Compound & Space group & System & Theory & Remark & Result & observed \\
\hline
Ga₃Hf₄Si₅ & Cm & - & vdW-DF3-opt2 & - & E_f -0.52 eV per atom & - \\
LiBSnO₄ & I-4 & - & optPBE-vdW & doubtful & directional harmonic mean hole mass ⟨1/mh*⟩⁻¹ 2.801 mₑ & - \\
HfTaW2C4 & Cmmm & - & DFT-r2SCAN & - & ρ 14.65 g/cm³; mean distance to the closest neighbouring atom 2.207 Å; a-axis length 6.304 Å; unit-cell parameter b 8.869 Å; c-axis lattice parameter 3.144 Å; W-site bond length averaged over the 6 nearest neighbours 2.223 Å & - \\
NbTiGe₄ & F222 & - & DFT-r2SCAN & - & theoretical band-gap energy 0.00 eV & - \\
RuRh2Al3 & P4/mmm & - & DFT-PBEsol & - & lowest optical phonon frequency at Γ (imaginary shown as negative) 121.4 cm-1 & - \\
chalcopyrite silver gallium ditelluride & - & -3% (110) biaxial strain & DFT-HSE06 & - & lowest optical phonon frequency at Γ (imaginary shown as negative) 27.39 cm-1 & - \\
MgZn3Se4 & R3m & on the lattice of CdZn3Se4 & PET-OMat-S (machine-learned potential) & - & lowest optical phonon frequency at Γ (imaginary shown as negative) 40.69 cm-1 & - \\
Al₃Pt & P-3m1 & - & DFT-PBEsol & - & bulk resistivity at room temperature 10.7 uOhm cm & - \\
Cu2POF5 & Imm2 & - & DFT-r2SCAN & doubtful: it relaxed to a cell whose proportions differ from the given one's by over 8% & directional harmonic mean hole mass ⟨1/mh*⟩⁻¹ 7.771 mₑ & - \\
AgAlTe2 & P3m1 & - & DFT-r2SCAN & - & average volume per atom 27.0 Å^3/atom & AgAlTe2 (I-42d): volume 29.31 Å³/atom (diffraction) \\
Ga₄V₃Ta & Cm & - & DFT-HSE06 & - & D(E) averaged from about 0.4 eV below to about 0.4 eV above EF 0.352 states/eV per atom & - \\
ordered Ga₀.₈Al₀.₂P & Imm2 & - & GFN1-xTB (tight binding) & - & average volume per atom 22.3 Å^3/atom & - \\
HgRbP & P4/nmm & - & DFT (LDA) & - & average volume per atom 26.0 Å^3/atom & - \\
ordered BeSe₀.₅S₀.₅ & Imma & - & rVV10 & - & bulk modulus 31 GPa & - \\
ordered Sn₀.₂₅Si₀.₇₅ & P3m1 & - & mBJ & - & theoretical smallest direct gap 0.651 eV & - \\
MoVSi & P4/nmm & - & DFT-PBEsol & - & theoretical band-gap energy 0.00 eV & - \\
ordered Hf₀.₅Zr₀.₅O₂ & Cmmm & - & DFT-PBEsol & without LO-TO splitting & top zone-centre optical mode 784 cm-1 & - \\
ZrSc₂MgO & P4/mmm & - & DFT-PBEsol & - & elastic stiffness c33 201.2 GPa; elastic stiffness c44 66.40 GPa; orientationally averaged unscreened plasma frequency 3.652 eV; intraband plasma frequency ωp (E ∥ ab) 3.406 eV; bare c-axis plasma frequency ωp,c 4.100 eV; bulk resistivity × MFP, directional mean 14.93 10⁻¹⁶ Ω m² & - \\
Ti₂Hf₂C₃ & I4/mmm & - & DFT-r2SCAN & - & average volume per atom 13.0 Å^3/atom & - \\
trisilver arsenate & P-43n & +2% (001) biaxial strain & DFT-r2SCAN & - & ρ 6.548 g/cm³; mean distance to the closest neighbouring atom 1.952 Å; minimum first-shell distance around Ag 2.346 Å; maximum distance from Ag to its first-shell neighbors 2.414 Å; (001) out-of-plane strain -2.570 % & unstrained Ag3AsO4 (P-43n): density 6.657 g/cm³ (298 K) \\
FeGa₂Zr₆N₃ & C2/m & - & DFT-PBEsol & - & D(E) averaged from about 0.4 eV below to about 0.4 eV above EF 0.494 states/eV per atom; spin polarization ratio near the Fermi energy -1.75 %; Hill shear modulus 74.06 GPa; E_VRH 190.8 GPa; maximum local spin moment 2.366 Bohr magnetons; isotropic Poisson ratio (VRH) 0.288 & - \\
Pb₂Rh & Fm-3m & - & DFT-PBEsol & - & average volume per atom 23.6 Å^3/atom & Pb2Rh (I4/mcm): volume 21.64 Å³/atom (diffraction) \\
CdZnPtRh & Pmmm & constrained to the RhPtZnIn lattice & r2SCAN+D3(BJ)-ATM & - & theoretical band-gap energy 0.00 eV & - \\
Ba2MnZn2P2O2 & I4/mmm & - & DFT-PBEsol & - & net magnetic moment μ 0.50 μ_B/atom & - \\